DFT results

With r2SCAN+rVV10, we obtain for C6H2O2N2Cl2 (P-1) a volume of 13 Å³/atom. Experiment gives it a volume of 13.42 Å³/atom (173 K, diffraction).